Computed values

## Be$_{4}$Se$_{3}$O (P$\bar{4}$3m, cubic), +1% uniaxial strain along [110]
GGA-PBEsol results
static k value: 9.9

## Zn5S3SeTe (Imm2)
PET-MAD-S 1.6 (machine-learned potential) results
lowest Γ-point phonon frequency excluding acoustic modes (imaginary reported as negative): 51.85 cm^-1

## RhGeO$_{4}$ (Cmmm, orthorhombic), +2% uniaxial strain along [010]
r²SCAN results
maximum distance from Rh to its first-shell neighbors: 2.016 Å
mean strain normal to the load axis: -0.162 %

## K$_{2}$YBiTe$_{4}$ (P2/m, monoclinic)
GW (G0W0 from r2SCAN) results
theoretical E$_{g}$^dir: 2.535 eV

## Li$_{4}$OBr$_{2}$ (I4/mmm, tetragonal), +2.25% uniaxial strain along [110]
r²SCAN results
lowest Γ-point phonon frequency excluding acoustic modes (imaginary reported as negative): 82.79 cm^-1

## calcite-type zinc(II) carbonate, at 6 GPa
r²SCAN results
atomic volume: 9.0 Å³ per atom
experiment: ZnCO3 (R-3c) at ambient pressure: volume 9.39 Å³/atom (diffraction)

## Mg2SeTe (R3m)
r²SCAN results
theoretical E$_{g}$: 2.37 eV

## ordered In$_{0.5}$GaAl$_{0.5}$PN (Pmm2, orthorhombic)
GGA-PBEsol results
atomic volume: 16.3 Å³ per atom

## ordered Hf$_{0.5}$Zr$_{0.5}$Pt$_{2}$Ni (I4/mmm, tetragonal)
GGA-PBEsol results
bulk elastic modulus: 235 GPa

## WNi$_{3}$ (P6$_{3}$/mmc, hexagonal)
HSE results
lowest Γ-point phonon frequency excluding acoustic modes (imaginary reported as negative): 99.26 cm^-1

## CoPt (Pmma, orthorhombic)
PET-OMat-S (machine-learned potential) results
remark: not the ground state
atomic volume: 13.5 Å³ per atom
experiment: CoPt (P4/mmm): volume 13.34 Å³/atom (diffraction)

## Zn3S2Se (P3m1), +3% biaxial strain in the (0001) plane, other dimensions held
GGA-PBEsol results
E$_{strained}$ − E$_{unstrained}$: 17.91 meV/atom
mean biaxial stress (tension positive): 4.625 GPa

## ordered Si$_{0.25}$Ge$_{0.75}$SSe (P1, triclinic)
r²SCAN results
remark: doubtful
reciprocal of the direction-averaged inverse hole effective mass: 0.948 m_0

## In$_{4}$NSbPAs (Cm, monoclinic), +1.5% uniaxial strain along [010], other dimensions held
GGA-PBEsol results
remark: without LO-TO splitting
ω$_{max}$(Γ): 484 cm^-1

## HfPtPdCu (I$\bar{4}$m2, tetragonal)
r²SCAN results
lowest Γ-point phonon frequency excluding acoustic modes (imaginary reported as negative): 122.0 cm^-1

## CsH$_{2}$As (C2, monoclinic)
HSE results
theoretical E$_{g}$: 2.29 eV